Dy3ReO7 (C2221): theory against experiment

Volume
- calculated, r2SCAN: 13.12 Å³/atom
- measured: 13.35 Å³/atom (diffraction)